r²SCAN gives AsC2Hf4Mg (P-6m2) (+1.6% strain along [0001], no Poisson relaxation) a density of states N(E) averaged over approximately E_F ± 0.2 eV of 0.507 states/eV per atom, a strain energy of 2.907 meV atom⁻¹ and a stress along the uniaxial loading direction (positive for tension) of 3.363 GPa.
OFR2 predicts that Cr2Mo3 (P4/mmm) has a density of states N(E) averaged over approximately E_F ± 0.2 eV of 0.599 states/eV per atom.
SOGGA predicts that RhPdO2 (R-3m) (-2.4% uniaxial strain along [0001]) has a density of states N(E) averaged over approximately E_F ± 0.2 eV of 0.158 states/eV per atom, a mean Fermi speed of 5.546 10⁵ m/s, a strain energy of 6.092 meV atom⁻¹ and a stress along the uniaxial loading direction (positive for tension) of -6.860 GPa.
OFR2 predicts that NiAs-type IrSn has a density of states N(E) averaged over approximately E_F ± 0.2 eV of 0.381 states/eV per atom and a mean Fermi speed of 7.968 10⁵ m/s.
SCAN predicts that CuZrP2 (P4/nmm) has a density of states N(E) averaged over approximately E_F ± 0.2 eV of 0.311 states/eV per atom.
r²SCAN predicts that rock-salt InAs (Fm-3m) (at 3 GPa) has a density of states N(E) averaged over approximately E_F ± 0.2 eV of 0.516 states/eV per atom and a mean Fermi speed of 8.174 10⁵ m/s.
GAM gives TaNb3C2N2 (P3m1) a density of states N(E) averaged over approximately E_F ± 0.2 eV of 0.544 states/eV per atom.
r²SCAN predicts that AlCu2Y (Fm-3m) has a density of states N(E) averaged over approximately E_F ± 0.2 eV of 0.351 states/eV per atom, a mean Fermi speed of 6.605 10⁵ m/s, a G_H of 28.67 GPa, a VRH-averaged elastic modulus E of 78.57 GPa, an elastic stiffness coefficient c11 of 152.8 GPa and an elastic stiffness coefficient c12 of 75.08 GPa.
LDA predicts that B4MgSi (P6/mmm) (using the MgAlB4 cell parameters) has a density of states N(E) averaged over approximately E_F ± 0.2 eV of 0.153 states/eV per atom.
SOGGA gives Al2Hf5N3 (R-3m) (+1% uniaxial deformation along [11-20]) a density of states N(E) averaged over approximately E_F ± 0.2 eV of 0.333 states/eV per atom.
SOGGA11 predicts that O2SbTi3 (P-3m1) (external pressure of 9 GPa) has a density of states N(E) averaged over approximately E_F ± 0.2 eV of 0.859 states/eV per atom.
HSEsol gives SrCa3Cu4 (P3m1) (+2% uniaxial strain along [1-100], other dimensions held) a density of states N(E) averaged over approximately E_F ± 0.2 eV of 0.436 states/eV per atom.
LDA gives PrRbS2 (R-3m) (ε_biax = +1.5% in the (0001) plane, all other strains zero) a density of states N(E) averaged over approximately E_F ± 0.2 eV of 2.885 states/eV per atom, a mean Fermi speed of 0.314 10⁵ m/s, a DOS spin polarization near E_F of 100 % and a maximum site-projected spin moment of 2.012 Bohr magnetons.
rev-vdW-DF2 gives Ge3NiPd3Ti2 (Amm2) (ε_biax = +3% in the (001) plane, all other strains zero) a density of states N(E) averaged over approximately E_F ± 0.2 eV of 1.033 states/eV per atom.
PBEsol gives InO4Sn (I-4m2) (-1.2% biaxial strain parallel to (110)) a density of states N(E) averaged over approximately E_F ± 0.2 eV of 1.153 states/eV per atom, a strain energy of 1.173 meV atom⁻¹ and an average in-plane stress (tensile positive) of -1.036 GPa.
r²SCAN gives CuPdSn4 (P4/mmm) a density of states N(E) averaged over approximately E_F ± 0.2 eV of 0.344 states/eV per atom, a G_H of 16.87 GPa, a VRH-averaged elastic modulus E of 47.34 GPa, an elastic stiffness coefficient c11 of 100.1 GPa, an elastic stiffness coefficient c12 of 80.03 GPa and an elastic stiffness coefficient c13 of 63.09 GPa.
r²SCAN predicts that Cu2In3Y3 (P-62m) has a density of states N(E) averaged over approximately E_F ± 0.2 eV of 0.534 states/eV per atom.
optB88-vdW gives BaCu2GeSn (I4mm) (ε_biax = +2.4% in the (001) plane, all other strains zero) a density of states N(E) averaged over approximately E_F ± 0.2 eV of 0.418 states/eV per atom.
mBEEF predicts that CuPtNiGa (P4/nmm) (on the lattice of PtAuNiGa) has a density of states N(E) averaged over approximately E_F ± 0.2 eV of 0.461 states/eV per atom.
r²SCAN gives GaNiW6 (Pm-3) (+3.6% biaxial strain parallel to (110)) a density of states N(E) averaged over approximately E_F ± 0.2 eV of 0.579 states/eV per atom, a strain energy of 53.20 meV atom⁻¹ and an average in-plane stress (tensile positive) of 14.89 GPa.
r²SCAN gives cobalt distannide (I4/mcm) (-1.5% uniaxial deformation along [001]) a density of states N(E) averaged over approximately E_F ± 0.2 eV of 0.426 states/eV per atom, a strain energy of 2.271 meV atom⁻¹ and a stress along the uniaxial loading direction (positive for tension) of -2.882 GPa.
MS0 gives As2Ga2Se3Te3 (P2/m) (+0.5% uniaxial deformation along [010]) a density of states N(E) averaged over approximately E_F ± 0.2 eV of 0.346 states/eV per atom.
HSE06 gives AgCu2Ga5 (Cm) a density of states N(E) averaged over approximately E_F ± 0.2 eV of 0.248 states/eV per atom.
PBEsol gives Mn3Pt (Pm-3m) (UUD spin structure) a density of states N(E) averaged over approximately E_F ± 0.2 eV of 0.635 states/eV per atom, a mean Fermi speed of 3.765 10⁵ m/s, a DOS spin polarization near E_F of -16.28 %, a maximum site-projected spin moment of 2.673 Bohr magnetons and an energy relative to the ferromagnetically initialized state of -187.4 meV per Mn atom. Experiment gives Mn3Pt (Pm-3m) an ordered moment of 3 μB (for Mn, give or take 0.3, at 77 K, by neutron diffraction, on a powder).